Calculated properties

Within r2SCAN meta-GGA, tetragonal Ag2ZnSnS4 (I-42m) is found to have a V/N of 22.9 Å³ per atom. Within HSE06 hybrid DFT, tetragonal Cs3MgF5 (I4/mcm) is found to have a computed E_g (direct) of 7.06 eV. Within HSE06 hybrid DFT, Ti2Si2O7 (C2/m) is found to have a site magnetic moment (max.) of 0.71 μB, a J_s of 0.00 T and a min(E_non-FM) − E_FM of -6 meV per magnetic atom. Mg3N2 (Ia-3) (no spin) was studied in r2SCAN+rVV10, where its computed E_g (direct) equals 2.20 eV. When Mg3N2 (Ia-3) is measured, the band gap is 2.8 eV. tetragonal TlGaTe2 (I4/mcm) was studied in r2SCAN+rVV10, where its incompressibility equals 29 GPa. Ba3Nb2O7 (I4/mmm) was studied in r2SCAN+rVV10, where its net magnetic moment μ equals 0.00 Bohr magnetons per atom. Within HSEsol, La11Au12SiBi16 (P1) is found to have a heat of formation of -0.85 eV atom⁻¹. rhombohedral BiSbSeBr (R-3m) was studied in r2SCAN+rVV10, where its calculated density equals 6.26 g/cm3, its energy above the lowest-energy combination of other phases equals 24 meV/atom and its cohesive energy E_c equals 2.83 eV atom⁻¹. wurtz-kesterite Li2ZnSnS4 was studied in HSE06 hybrid DFT, where its computed E_g equals 3.42 eV. In experiments on it, the band gap is 2.87 eV (powder, diffuse reflectance). The (013) surface plane of orthorhombic MgCu2Ga3 (Immm) was studied in r2SCAN meta-GGA, where its surface energy γ equals 0.97 J/m^2. Within r2SCAN meta-GGA, the (321) surface plane of cubic Ac2InTe (Fm-3m) is found to have an E_vac − E_F of 3.04 eV. α-GeTe was studied in r2SCAN, without spin-orbit coupling, averaged at 300 K, over all directions, where its mean hole effective mass m_h* equals 0.16 m0. Experiment gives GeTe (R3m) a hole mass of 0.3 m_e (2e+20 carriers per cm³, density-of-states). The (20-21) surface plane of hexagonal GdNi3AlB (P6/mmm) was studied in r2SCAN meta-GGA, where its surface energy γ equals 1.88 J/m^2. Within r2SCAN meta-GGA, the (210) surface of Ta3Al2N (P4132) is found to have a surface energy γ of 2.49 J/m^2. Within r2SCAN meta-GGA, tetragonal Sc2NbN3 (I4/mmm) is found to have a shear modulus of 179 GPa and a modulus of elasticity in tension of 434 GPa. SrAg3As2 (C2/m) was studied in r2SCAN+rVV10, where its heat of formation equals -0.45 eV atom⁻¹. The (10-10) surface plane of hexagonal RaTaS3 (P6_3/mmc) was studied in r2SCAN+rVV10, where its E_vac − E_F equals 2.72 eV. Within r2SCANh, zinc-blende CdS (F-43m) is found to have a computed E_g (direct) of 2.13 eV, a calculated density of 4.74 g/cm3 and an energy above the lowest-energy combination of other phases of -431 meV/atom. Experimentally, it has a band gap of 2.42 eV (sphalerite, 298 K) and a density of 4.82 g/cm³ (cubic). Within RPBE, the (001) surface of Li3MnGa4 (I4/mmm) is found to have a RPBE-calculated nitrogen adsorption energy ΔE_N* of -0.08 eV. tetragonal HfNi2Rh (P4/mmm) was studied in DFT (PBEsol), where its computed E_g equals 0.00 eV. orthorhombic Ta3AlC (Cmcm) was studied in revTPSS, where its V/N equals 14.6 Å³ per atom. tetragonal HgBeS2 (I-42d) was studied in the study of doping limits (r2SCAN+rVV10, against HSE06's band edges), where its E_CBM − E_pin for n-type doping equals 0.52 eV and its VBM-referenced Fermi energy at the hole-doping limit equals -0.08 eV. A neutral vacant Ag site in orthorhombic AgPtAsS2 (Cmc2_1) (Ag-rich) was studied in r2SCAN meta-GGA, where its defect formation energy equals 0.50 eV. Within r2SCAN+D4, rhombohedral Tb4P3 (R-3m) (remark: 4f moments left out) is found to have a net magnetic moment μ of 0.00 Bohr magnetons per atom. tetragonal Pd4Au3Zn (I4/mmm) was studied in r2SCAN meta-GGA, where its heat of formation equals -0.23 eV atom⁻¹. Within r2SCAN meta-GGA, rhombohedral CdAlSbS (R3m) is found to have a shear modulus of 25 GPa and a modulus of elasticity in tension of 65 GPa. Within derived from HSE06, and from the study of doping limits (r2SCAN+rVV10, against HSE06's band edges), BaMg2Sb2 (P-3m1) is found to have an energy difference between the n-type and p-type doping limits of 2.05 eV. orthorhombic MgAl2S4 (Pnma) was studied in r2SCAN+rVV10, where its V/N equals 18.9 Å³ per atom. In the lab, it shows a volume of 19.10 Å³/atom (diffraction). Within r2SCAN+rVV10, the (011) surface plane of triclinic Sr4SnN4 (P-1) is found to have a surface energy γ of 1.00 J/m^2. Within r2SCAN meta-GGA, tetragonal BaCo2P2 (I4/mmm) is found to have a shear modulus of 54 GPa and a modulus of elasticity in tension of 135 GPa. rhombohedral GaTe (R-3m) was studied in vdW-DF3-opt2, where its calculated density equals 5.35 g/cm3 and its energy above the lowest-energy combination of other phases equals 9 meV/atom. Experimentally, GaTe (monoclinic, C2/m) has a density of 5.44 g/cm³. Within r2SCAN+rVV10, CuAlSeS (I212121) (remark: no self-trapped carrier was found) is found to have a stabilisation energy of the self-trapped hole relative to the delocalised hole of 0.00 eV.